DFT results

tetragonal MgZr2Pt9 [P4/mmm, no. 123], -1% biaxial strain in the (110) plane by HSEsol => density of electronic states g(E) within roughly 0.4 eV on either side of the Fermi level 0.401 states/eV per atom, energy relative to the unstrained structure 4.381 meV/atom, mean biaxial stress (tension positive) -4.462 GPa
PdNi3Au3In5 [P3m1] by PBEsol => density of electronic states g(E) within roughly 0.4 eV on either side of the Fermi level 0.493 states/eV per atom
hexagonal LaCuSb [P63/mmc, no. 194] by r²SCAN+SOC => density of electronic states g(E) within roughly 0.4 eV on either side of the Fermi level 0.167 states/eV per atom
trigonal ordered Hf0.25Zr0.75Se1.5Te0.5 [P3m1, no. 156], at 4.5 GPa by N12-SX => density of electronic states g(E) within roughly 0.4 eV on either side of the Fermi level 0.144 states/eV per atom
Hf9Cd3CN2 [P-3m1] by PBEsol => density of electronic states g(E) within roughly 0.4 eV on either side of the Fermi level 0.506 states/eV per atom
triclinic Co2Ni3Pt5Cu6 [P1, no. 1], P1 order with 41% unlike pairs by BEEF-vdW => density of electronic states g(E) within roughly 0.4 eV on either side of the Fermi level 1.001 states/eV per atom, near-E_F spin polarization -41.16 %, largest single-site spin moment (m_max) 1.789 Bohr magnetons
tetragonal TiMnFe2Ir2Al2 [I-4, no. 82] by rMS-RPBEl => density of electronic states g(E) within roughly 0.4 eV on either side of the Fermi level 0.447 states/eV per atom, near-E_F spin polarization 70.48 %, largest single-site spin moment (m_max) 3.141 Bohr magnetons
Ni2CoAuSe8 [C2/m] by PBEsol (remark: doubtful: it relaxed to a cell whose proportions differ from the given one's by over 8%) => density of electronic states g(E) within roughly 0.4 eV on either side of the Fermi level 0.488 states/eV per atom
trigonal WMo2TiSe8 [P3m1, no. 156], +1.2% uniaxial strain along [11-20] by LDA => density of electronic states g(E) within roughly 0.4 eV on either side of the Fermi level 0.167 states/eV per atom
trigonal ordered PtS0.6Se1.2Te0.2 [P3m1, no. 156], +2.25% biaxial strain in the (0001) plane by rev-vdW-DF2 => density of electronic states g(E) within roughly 0.4 eV on either side of the Fermi level 0.295 states/eV per atom, energy relative to the unstrained structure 10.81 meV/atom, mean biaxial stress (tension positive) 3.859 GPa
triclinic HfTa2AlC4 [P1, no. 1], P1 order with 58% unlike pairs by PBEsol => density of electronic states g(E) within roughly 0.4 eV on either side of the Fermi level 0.187 states/eV per atom, total energy with respect to the C2/m-ordered phase 5.037 meV/atom
In6AlP3As4 [R3m] by HSE06 => density of electronic states g(E) within roughly 0.4 eV on either side of the Fermi level 0.335 states/eV per atom
trigonal NbW3S3Se5 [P3m1, no. 156], -2% biaxial strain in the (0001) plane by r²SCAN-L => density of electronic states g(E) within roughly 0.4 eV on either side of the Fermi level 0.277 states/eV per atom
orthorhombic Ni2In [Pnma, no. 62], +0.5% uniaxial strain along [001] by AM05 => density of electronic states g(E) within roughly 0.4 eV on either side of the Fermi level 0.814 states/eV per atom
orthorhombic Ru3Ir2PdNi6 [Pmm2, no. 25], on the lattice of Fe3Ir2PdNi6 by r2SCAN => density of electronic states g(E) within roughly 0.4 eV on either side of the Fermi level 1.385 states/eV per atom
trigonal V2Sn3Se10 [P-3m1, no. 164] by LDA => density of electronic states g(E) within roughly 0.4 eV on either side of the Fermi level 0.462 states/eV per atom, near-E_F spin polarization 62.97 %, largest single-site spin moment (m_max) 1.229 Bohr magnetons
monoclinic Sr3Zn6Al3SiGe2 [C2, no. 5] by PBEsol => density of electronic states g(E) within roughly 0.4 eV on either side of the Fermi level 0.245 states/eV per atom
La12PdAuIn4 [P-62m], -2.25% biaxial strain in the (0001) plane by r2SCAN => density of electronic states g(E) within roughly 0.4 eV on either side of the Fermi level 1.194 states/eV per atom, mean biaxial stress (tension positive) -0.866 GPa
tetragonal VW2Pd12 [I4/m, no. 87] by PBEsol => density of electronic states g(E) within roughly 0.4 eV on either side of the Fermi level 0.810 states/eV per atom
hexagonal CaNi3CuB [P6/mmm, no. 191] by r²SCAN+SOC => density of electronic states g(E) within roughly 0.4 eV on either side of the Fermi level 0.355 states/eV per atom
Ti4BC [Imma], at 8 GPa by r2SCAN => density of electronic states g(E) within roughly 0.4 eV on either side of the Fermi level 0.623 states/eV per atom
Sc4TiMnCu6 [P-3m1] by BEEF-vdW (remark: doubtful) => density of electronic states g(E) within roughly 0.4 eV on either side of the Fermi level 1.029 states/eV per atom, near-E_F spin polarization -13.21 %, largest single-site spin moment (m_max) 3.159 Bohr magnetons
rhombohedral La3Y3Pd8 [R3, no. 146] by PBEsol => density of electronic states g(E) within roughly 0.4 eV on either side of the Fermi level 0.555 states/eV per atom
tetragonal Fe2B (diiron boride) [I4/mcm, no. 140], spins 120° spiral by PBEsol => density of electronic states g(E) within roughly 0.4 eV on either side of the Fermi level 1.182 states/eV per atom, largest single-site spin moment (m_max) 1.206 Bohr magnetons, energy relative to the FM-initialized state 91.43 meV per Fe atom; vs lab value: Fe2B (tetragonal CuAl2-type, I4/mcm): ordered moment 1.9 μB (for Fe)
La6BiSe8 [Fm-3m] by PBEsol => density of electronic states g(E) within roughly 0.4 eV on either side of the Fermi level 0.545 states/eV per atom
rhombohedral NaLi5Se6 [R32, no. 155] by MVS => density of electronic states g(E) within roughly 0.4 eV on either side of the Fermi level 0.312 states/eV per atom
rhombohedral MgCoNi3O8 [R-3m, no. 166], +3% biaxial strain in the (11-20) plane, other dimensions held by r2SCAN => density of electronic states g(E) within roughly 0.4 eV on either side of the Fermi level 0.666 states/eV per atom, energy relative to the unstrained structure 14.58 meV/atom, mean biaxial stress (tension positive) 7.287 GPa
hexagonal TaWMo2Se8 [P-6m2, no. 187], +3% biaxial strain in the (0001) plane by r²SCAN+rVV10 => density of electronic states g(E) within roughly 0.4 eV on either side of the Fermi level 0.199 states/eV per atom, energy relative to the unstrained structure 24.89 meV/atom, mean biaxial stress (tension positive) 6.144 GPa
tetragonal ScMn2Al5 [I4/mmm, no. 139] by LDA => density of electronic states g(E) within roughly 0.4 eV on either side of the Fermi level 0.477 states/eV per atom, largest single-site spin moment (m_max) 2.250 Bohr magnetons
rhombohedral Ga4B3N6Sb [R3m, no. 160] by MGGAC => density of electronic states g(E) within roughly 0.4 eV on either side of the Fermi level 0.080 states/eV per atom
cubic VMnFeMg [P-43m, no. 215] by PBEsol (remark: doubtful) => density of electronic states g(E) within roughly 0.4 eV on either side of the Fermi level 0.940 states/eV per atom, near-E_F spin polarization -48.53 %, arithmetic mean of the Voigt and Reuss shear moduli 73.95 GPa, aggregate Young's modulus Y (VRH) 185.4 GPa, maximum zone-centre vibrational frequency of the computational cell 357.5 cm⁻¹, largest single-site spin moment (m_max) 1.589 Bohr magnetons
monoclinic Ni4CuAgIn6 [P2/m, no. 10], +1.6% uniaxial strain along [100] by PBEsol => density of electronic states g(E) within roughly 0.4 eV on either side of the Fermi level 0.454 states/eV per atom, energy relative to the unstrained structure 1.908 meV/atom, σ (uniaxial, tension positive) 2.023 GPa